DFT results

## tetragonal LaBiAl$_{2}$O$_{6}$ in P4/nbm, #125
SevenNet-l3i5 (machine-learned potential) results
E$_{f}$: -2.68 eV per atom

## orthorhombic ZnCl$_{2}$ in Pnnm, #58
DFT-PBEsol results
E$_{f}$: -1.09 eV per atom
observed: ZnCl2 (Pna21): formation enthalpy = -415.1 kJ/mol (at 298 K)

## monoclinic AlB$_{4}$N$_{3}$As$_{2}$ in Cm, #8
r2SCAN+D3(BJ) results
E$_{f}$: -0.39 eV per atom

## GeSiC2 in P3m1, P3m1 order with 12% unlike pairs
LAK results
remark: doubtful: it includes the strain energy of another functional's geometry
E$_{f}$: 0.07 eV per atom

## BaSrHf2O6 in Fm-3m
DFT-PBEsol results
remark: doubtful
E$_{f}$: -3.49 eV per atom

## tetragonal BiScO$_{3}$ in P4mm, #99
DFT-PBE results
remark: doubtful: it includes the strain energy of another functional's geometry
E$_{f}$: -2.26 eV per atom

## tetragonal SnGeO$_{4}$ in P$\bar{4}$2$_{1}$m, #113
DFT (r2SCAN) results
E$_{f}$: -1.80 eV per atom

## tetragonal In$_{5}$P$_{3}$Sb$_{2}$ in I$\bar{4}$m2, #119
DFT-PBE results
E$_{f}$: -0.15 eV per atom

## Na2ReSe4 in P-62m, #189
DFT-PBE results
E$_{f}$: -0.41 eV per atom

## NaBrF6 in R-3
DFT-PBE results
remark: doubtful: it includes the strain energy of another functional's geometry
E$_{f}$: -1.46 eV per atom

## WMoO6 in Pm
DFT (r2SCAN) results
remark: doubtful: it includes the strain energy of another functional's geometry
E$_{f}$: -2.12 eV per atom

## ZnTiIr2 in Fm-3m
DFT (r2SCAN) results
E$_{f}$: -0.80 eV per atom

## trigonal Cd$_{3}$S$_{2}$Se in P3m1, #156
MACE-MPA-0 (machine-learned potential) results
E$_{f}$: -0.64 eV per atom

## L12 La$_{3}$In in Pm$\bar{3}$m, #221
DFT (LDA) results
E$_{f}$: -0.34 eV per atom

## tetragonal CoCuInAl in P4mm, #99
DFT (r2SCAN) results
remark: doubtful: it includes the strain energy of another functional's geometry
E$_{f}$: -0.14 eV per atom

## AlB2-type CaSi$_{2}$ in P6/mmm, #191
DFT (r2SCAN) results
E$_{f}$: -0.33 eV per atom
observed: CaSi2 (R-3m): formation enthalpy = -113 kJ/mol, or -0.392 eV per atom (give or take 0.017, at 298 K, from vapour pressures by Knudsen effusion)

## trigonal LaLu$_{2}$TiO$_{6}$ in P3m1, #156
MACE-MPA-0 (machine-learned potential) results
E$_{f}$: -3.41 eV per atom

## monoclinic Sn$_{3}$Si$_{5}$C$_{4}$Ge$_{4}$ in Pm, #6
DFT-PBEsol results
E$_{f}$: 0.36 eV per atom

## tetragonal Ca$_{3}$Fe$_{4}$Ge$_{4}$ in I$\bar{4}$2m, #121
DFT-PBE results
E$_{f}$: -0.36 eV per atom

## Ag4BN2Cl in P4/mmm
optB88-vdW results
E$_{f}$: 0.06 eV per atom

## hexagonal MoReSe$_{4}$ in P$\bar{6}$m2, #187
r2SCAN+rVV10 results
remark: doubtful: it includes the strain energy of another functional's geometry
E$_{f}$: -0.44 eV per atom

## monoclinic Pt$_{5}$CoSi$_{2}$Ge in Pm, #6
MACE-MPA-0 (machine-learned potential) results
E$_{f}$: -0.51 eV per atom

## trigonal MoReS$_{4}$ in P$\bar{3}$m1, #164
DFT (LDA) results
remark: doubtful: it includes the strain energy of another functional's geometry
E$_{f}$: -0.78 eV per atom

## cubic K$_{4}$SnO$_{4}$ in P$\bar{4}$3m, #215
DFT-PBEsol results
E$_{f}$: -1.36 eV per atom